Simulation summary

crystal & symmetry & case & functional & calculated energy gap [eV] & experiment \\
\hline
Ga3PAs2 & - & (010) film, ~10 Å thick ({10-10} of the parent hexagonal lattice), outermost As replaced by Sb & HSE & 0.64 & - \\
Y-Au-In compound YAu2In & - & (110) film, about 7 Å thick, with copper in place of the outermost gold & HSE & 0.00 & - \\
iridium copper oxide (Ir2CuO6) & P4_2/mnm, No. 136 & (100) facet, 6.7 Å thick film & r²SCAN & 0.00 & - \\
K2NaSbO4 & I-4, No. 82 & (100) facet, 6.1 Å thick film & r²SCAN & 3.49 & - \\
CoCu3Al6 & P3m1 & - & HSE & 0.00 & - \\
iridium rhodium zinc silicide (IrRhZnSi) & F-43m, No. 216 & (110) facet, 10.4 Å thick film & HSE & 0.00 & - \\
YZn3 & - & (001) film, about 10 Å thick, with Cd for the outermost Zn & optB88-vdW & 0.00 & - \\
Ca-La-Ag compound CaLa4Ag5 & P4/mmm, No. 123 & (110) facet, 5.2 Å thick film & HSE & 0.00 & - \\
W2SeTe3 & Pm & sheet, 4 layers & r2SCAN+rVV10 & 0.00 & - \\
ZnSe (zinc(II) selenide) & P4_2/mnm, No. 136 & (001) facet, 12.0 Å thick film & r2SCAN+D3(BJ) & 2.41 & ZnSe (F-43m): band gap = 2.7 eV (p-type) \\
TlCu3Se2 & - & (100) film, about 14 Å thick & HSE & 0.75 & - \\
α-vanadium(V) oxide & - & - & DFT-LDA & 1.76 & optical gap = 2.3 eV (orthorhombic layered (Pmmn), single crystal, 300 K, transmission EELS) \\
gold tin antimonide (Au4Sn3Sb) & Pmm2, No. 25 & - & HSE & 0.00 & - \\
hafnium zirconium titanium sulfide (HfZr2TiS8) & P2, No. 3 & - & HSE06+D3 & 1.50 & - \\
W-Mo compound W4Mo3 & R3m, No. 160 & (11-20) facet, 4.4 Å thick film & GGA-PBEsol & 0.00 & - \\
Zr3CAs & Cmcm, No. 63 & - & r2SCAN+rVV10 & 0.00 & - \\